Crystal, Symmetry, Case, Method, Result, lab value
stannite CuInSe4Zn2, -, -, r²SCAN, ρ_calc 5.49 g/cm3; energy relative to competing phases 5 meV per atom; cohesive energy per atom 3.12 eV per atom, -
Cs2Cu3GaS4, Ibam, -, HSE, theoretical smallest direct gap 2.77 eV; theoretical band gap in the presence of spin-orbit coupling 2.76 eV, -
BO4V, I-4, -, r²SCAN, ρ_calc 2.48 g/cm3; energy relative to competing phases 17 meV per atom; cohesive energy per atom 6.19 eV per atom, -
La4NiCd, F-43m, -, r²SCAN, cell volume per atom 30 Å^3/atom, -
LiSrLa3ZnSb2O12, R3, -, r²SCAN, magnetic moment 0.0 μ_B/atom, -
AlBaNaO6W, F-43m, -, r²SCAN, ΔEf -2.8 eV per atom, -
NiPSc, Pnma, -, r²SCAN, magnetic moment 0.0 μ_B/atom, -
(031) Au3IrPd8Sn12 surface, P2/m, -, r²SCAN, surface formation energy 0.9 J/m2, -
CMg2Ni6, Fm-3m, -, r²SCAN, shear modulus G 80 GPa; Young's modulus 209 GPa, -
KO12Pb5Sc, C2/m, -, r2SCAN+rVV10, ρ_calc 7.31 g/cm3; energy relative to competing phases 34 meV per atom; cohesive energy per atom 4.35 eV per atom, -
AcW4Mo2N9, Cmcm, -, r²SCAN, shear modulus G 107 GPa; Young's modulus 277 GPa, -
(001) Cu15O16 surface, P-1, -, r2SCAN+U+rVV10, surface formation energy 0.5 J/m2, -
(121) Mg3Ni4P4 surface, Immm, no spin, r²SCAN, WF 4.3 eV, -
As3B4P, Pmn2_1, -, r²SCAN, shear modulus G 147 GPa; Young's modulus 332 GPa, -
Be5Ni7, P-3m1, -, r²SCAN, ρ_calc 6.98 g/cm3; energy relative to competing phases 35 meV per atom; cohesive energy per atom 4.65 eV per atom; DOS at the Fermi level 0.31 per eV per atom, -
InAl2As3, Cmc21, -, HSE, theoretical smallest direct gap 2.08 eV; theoretical band gap in the presence of spin-orbit coupling 1.97 eV, -
In5As3P2, Cmc21, -, "the study of doping limits (r2SCAN, against HSE06's band edges)", n-type doping limit (E_CBM − EF) -1.06 eV; p-type Fermi-level pinning energy above the valence-band maximum -0.61 eV, -
Rh2Sb2SnZr, P-4m2, -, r2SCAN+rVV10, bulk modulus B0 134 GPa, -
BiAuSe2, P2/m, -, r2SCAN+rVV10, magnetic moment 0.0 μ_B/atom, -
Cu5Li12NaSn6, P3m1, -, r²SCAN, shear modulus G 29 GPa; Young's modulus 72 GPa, -
KSb5Ti2V, Cmmm, -, r2SCAN+rVV10, cell volume per atom 27 Å^3/atom, -
Ce3O13Y5, R-3, -, r²SCAN, bulk modulus B0 152 GPa, -
CuMgF6, P-1, -, r2SCAN+rVV10, ΔEf -2.2 eV per atom, -
BNOSr, P2_1/c, -, HSE, cell volume per atom 13 Å^3/atom, volume = 12.76 Å³/atom (diffraction)